Y₅Sn₃ (P6₃/mcm, no. 193) was studied in PBEsol, where its formation energy from the elements equals -0.82 eV/atom. When it is measured, the formation enthalpy is -582.4 kJ/mol, or -0.7545 eV/atom (calorimetry).

Within MS2, nantokite (CuCl) is found to have a formation energy from the elements of -0.28 eV/atom. Experiment gives it a formation enthalpy of -0.71551 eV/atom (298.15 K).

SiI₄ (Pa3̄, no. 205) was studied in r2SCAN-L, where its formation energy from the elements equals -0.40 eV/atom. When it is measured, the formation enthalpy is -199.2 kJ/mol (298 K).

Within r2SCAN+rVV10, Bi₃O₄Cl (C2/c, no. 15) is found to have a formation energy from the elements of -1.41 eV/atom.

Within PBE, CaZn₂ (Imma, no. 74) is found to have a formation energy from the elements of -0.30 eV/atom. When CaZn2 (Imma) is measured, the formation enthalpy is -22.5 kcal/mol (298 K).

Ba₂NiWO₆ (Fm3̄m, no. 225) was studied in PBE+D3, where its formation energy from the elements equals -2.37 eV/atom.

Within BLYP, Sn2Ta2O7 (Fd-3m) is found to have a formation energy from the elements of -2.33 eV/atom.

Within optB86b-vdW, Sb₂O₅ (C2/c, no. 15) is found to have a formation energy from the elements of -1.35 eV/atom. Experimentally, Sb2O5 (C2/c) has a formation enthalpy of -980.7 kJ/mol (298 K).

T′-Nd₂CuO₄ (I4/mmm, no. 139) was studied in PBE+D3, where its formation energy from the elements equals -2.59 eV/atom.

TaMn₂ (P6₃/mmc, no. 194) was studied in r2SCAN, where its formation energy from the elements equals -0.10 eV/atom. In the lab, it shows a formation enthalpy of -43 kJ/mol (give or take 0.026, by direct synthesis calorimetry).

LaNi₁₂B₆ (Cmc2₁, no. 36) was studied in HSE06+D3, where its formation energy from the elements equals -0.38 eV/atom.

α-Cs₃Sb₂Cl₉ (P321, no. 150) was studied in revPBE, where its formation energy from the elements equals -1.42 eV/atom.